{"compound": "GeSi₁₁", "space_group": "Pmm2, orthorhombic", "method": "DFT-r2SCAN", "cell volume per atom [Å3/atom]": 20.4}
{"compound": "LuNbC₂", "space_group": "R-3m, rhombohedral", "method": "DFT-PBE", "cell volume per atom [Å3/atom]": 12.5}
{"compound": "Pt₂Ga", "space_group": "P-62m, hexagonal", "measured": "Pt2Ga (Pmma): volume 14.67 Å³/atom (diffraction)", "method": "DFT-r2SCAN", "cell volume per atom [Å3/atom]": 14.9}
{"compound": "CsNaCd8P6", "space_group": "Pmmm", "method": "MACE-MPA-0 (machine-learned potential)", "cell volume per atom [Å3/atom]": 26.3}
{"compound": "Bi₂PbHfO₆", "space_group": "Pmm2, orthorhombic", "method": "DFT-PBEsol", "cell volume per atom [Å3/atom]": 16.9}
{"compound": "ordered Si₀.₅Ge₀.₂₅Sn₀.₂₅", "space_group": "P3m1, trigonal", "system": "+0.8% [11-20] uniaxial strain", "method": "PET-MAD-S 1.6 (machine-learned potential)", "cell volume per atom [Å3/atom]": 24.4}
{"compound": "ordered K₀.₅Rb₀.₅HO", "space_group": "Amm2, orthorhombic", "system": "under 6 GPa", "method": "PET-OMat-S (machine-learned potential)", "cell volume per atom [Å3/atom]": 13.7}
{"compound": "TiMoRe₂", "space_group": "Fm-3m, cubic", "system": "-2% (110) biaxial strain", "method": "SCAN", "cell volume per atom [Å3/atom]": 14.5}
{"compound": "α-WO₃", "space_group": "P4/nmm, tetragonal", "measured": "volume 13.83 Å³/atom (diffraction)", "method": "DFT-r2SCAN", "cell volume per atom [Å3/atom]": 13.9}
{"compound": "hcp Ti", "measured": "volume 17.66 Å³/atom (diffraction)", "method": "DFT-r2SCAN", "cell volume per atom [Å3/atom]": 17.3}
{"compound": "Ba₂GaTaO₆", "space_group": "P4/mmm, tetragonal", "system": "-1.2% (100) biaxial strain", "method": "MACE-MPA-0 (machine-learned potential)", "cell volume per atom [Å3/atom]": 13.6}
{"compound": "CuPt-ordered GaAs₀.₅Sb₀.₅", "system": "-0.5% [0001] uniaxial strain", "method": "PET-MAD-S 1.6 (machine-learned potential)", "cell volume per atom [Å3/atom]": 25.8}
{"compound": "SiO2", "space_group": "P6222", "system": "+1% biaxial strain in the (10-10) plane", "measured": "unstrained SiO2 (P6222): volume 13.23 Å³/atom (diffraction)", "method": "non-SCC DFTB (tight binding)", "cell volume per atom [Å3/atom]": 13.1}
{"compound": "Sc5AlN6", "space_group": "P-6m2", "method": "DFT-PBEsol", "cell volume per atom [Å3/atom]": 12.7}
{"compound": "ScIn₄AlN₆", "space_group": "Cm, monoclinic", "method": "DFT-PBE", "cell volume per atom [Å3/atom]": 14.8}
{"compound": "T-phase BiFeO₃", "system": "+1% (001) biaxial strain", "measured": "unstrained BiFeO3 (R3c): volume 12.40 Å³/atom (10 K, diffraction)", "method": "rev-vdW-DF2", "cell volume per atom [Å3/atom]": 13.2}
{"compound": "TaW₂ReSe₈", "space_group": "Pmm2, orthorhombic", "system": "+0.8% [001] uniaxial strain", "method": "PBE+D3(BJ)", "cell volume per atom [Å3/atom]": 19.9}
{"compound": "Al₃PAs₂", "space_group": "Imm2, orthorhombic", "method": "PBEsol+D3(BJ)", "cell volume per atom [Å3/atom]": 21.8}
{"compound": "HfO2", "space_group": "P42/nmc", "system": "+1.5% biaxial strain in the (001) plane", "measured": "unstrained HfO2 (P21/c): volume 11.53 Å³/atom (diffraction)", "method": "rev-vdW-DF2", "cell volume per atom [Å3/atom]": 11.1}
{"compound": "NbTaCSi", "space_group": "P4/mmm", "method": "MACE-MPA-0 (machine-learned potential)", "cell volume per atom [Å3/atom]": 13.9}
{"compound": "HfV₂Si₆", "space_group": "C222, orthorhombic", "method": "PET-OMAD-S (machine-learned potential)", "cell volume per atom [Å3/atom]": 13.6}
{"compound": "Y₂Sc₂InN₅", "space_group": "I4/mmm, tetragonal", "system": "-0.5% (001) biaxial strain", "method": "DFT-PBE", "cell volume per atom [Å3/atom]": 13.1}
{"compound": "SnGe7Se8", "space_group": "Cm", "method": "rVV10", "cell volume per atom [Å3/atom]": 25.5}
{"compound": "Pd3NiGe4", "space_group": "Pm", "system": "at 7.5 GPa", "method": "DFT-PBE", "cell volume per atom [Å3/atom]": 15.3}